Computed values

Calculations on CoCu2 [P-3m1] with BLYP yield a formation energy per atom of 0.10 eV per atom. With B1WC, we obtain for SrMg3PbN4 [P-1] (P1 atomic arrangement with 27% mixed pairs) (remark: doubtful: it includes the strain energy of another functional's geometry) an energy relative to the Cm ordering with 46% unlike pairs of -6.469 meV/atom. Calculations on Pb2SeTe [Pmn21] with HSE06 yield a computed minimum vertical band gap of 0.891 eV. Experimentally, PbSe0.5Te0.5 (alloy, Fm-3m) has a band gap of 0.3 eV (300 K, optical gap). Calculations on Li9NTe3 [Pm-3m] with HSE06 yield a computed E_gap of 2.69 eV. With CAM-B3LYP, we obtain for Hg3Be5S7Se [P3m1] (+2.4% biaxial strain in the (10-10) plane) a computed E_gap of 3.79 eV. With HSE06, we obtain for Fe2AgSe2 [I4/mmm] a highest spin moment of any atom of 3.006 μ_B. Calculations on C12H30I4N2 [C2/m] (at 1.5 GPa) with HISS+SOC (remark: doubtful) yield an orientationally averaged effective hole mass (harmonic average) of 1.661 m_0. With PBEsol, we obtain for Co3Zn2B2 [Cmmm] a crystallographic density Dx of 8.165 g/cm³, a nearest-neighbor distance averaged over all atoms of 2.097 angstrom, a lattice parameter a of 2.952 angstrom, a unit-cell edge length c of 2.708 angstrom and an average Zn-site bond length (14 nearest neighbors) of 2.625 angstrom. Calculations on LiPd2Zn [Fm-3m] with PBEsol yield a formation energy per atom of -0.56 eV per atom. Calculations on SrBi2S4 [R3m] with LDA (remark: doubtful: it includes the strain energy of another functional's geometry) yield a formation energy per atom of -0.85 eV per atom. Calculations on YFe4Cu3O12 [Im-3] (parallel magnetic moments) with LDA yield a highest spin moment of any atom of 1.374 μ_B. With r²SCAN, we obtain for CaCoRuGe2 [I-4m2] (uniaxial strain ∥ [001]: +1.6%) a DOS near EF (about ±0.2 eV) of 0.564 states/eV per atom, an energy relative to the unstrained structure of 1.412 meV/atom and a uniaxial normal stress (compression negative) of 1.736 GPa. With SevenNet-0 (machine-learned potential), we obtain for MnAl2B2 [P4/mbm] an elastic stiffness c44 of 53.04 GPa, a Poisson's ratio (Voigt–Reuss–Hill average) of 0.337, an isotropic aggregate VP of 8.195 km/s, a speed of sound (shear waves, polycrystal) of 4.064 km/s and a ΘD (elastic) of 636.9 K. Calculations on C14H16Cu2N8S4 [P-1] with PBEsol+SOC yield a magnetic moment per atom of 0.05 μB/atom. Calculations on NbPt3 [I4/mmm] with PBEsol yield a DOS near EF (about ±0.2 eV) of 0.515 states/eV per atom and an average vF of 4.681 10⁵ m/s. With r²SCAN, we obtain for YPd5Al4 [P4/mmm] (cell parameters taken from ScPd5Al4) a B0 of 174 GPa. Calculations on post-perovskite MgSiO3 (uniaxial strain ∥ [100]: +1.2%) with PBEsol yield a mean atomic volume of 8.3 Å3/atom. Experimentally, unstrained MgSiO3 (Pbca) has a volume of 10.43 Å³/atom (diffraction). Calculations on BaRh3Pb2 [P6/mmm] with PBEsol+DMFT yield a computed E_gap of 0.00 eV. Calculations on K3SiCl7 [P4/mbm] with SevenNet-l3i5 (machine-learned potential) yield a formation energy per atom of -1.55 eV per atom. With PBEsol, we obtain for YCo2Mg3 [P6/mmm] a DOS near EF (about ±0.2 eV) of 0.975 states/eV per atom, a spin polarisation of the electronic states near the Fermi level of -50.91 %, a shear modulus (VRH average) of 36.24 GPa, an E_Hill of 93.06 GPa, an elastic stiffness c11 of 109.0 GPa and an elastic stiffness c12 of 53.74 GPa. Calculations on LuSiO [R-3m] with MACE-MPA-0 (machine-learned potential) yield a formation energy per atom of -2.31 eV per atom. With N12-SX, we obtain for In5GaSe6 [Cm] (+2% biaxial strain parallel to (001)) a computed E_gap of 0.89 eV. With MS2, we obtain for VSi [Fm-3m] a computed E_gap of 0.00 eV. With WC, we obtain for AgFeS2 [P63/mmc] a computed E_gap of 0.00 eV. When AgFeS2 (I-42d) is measured, the band gap is 0.88 eV (nanostructure, optical measurements on nanowire ensembles).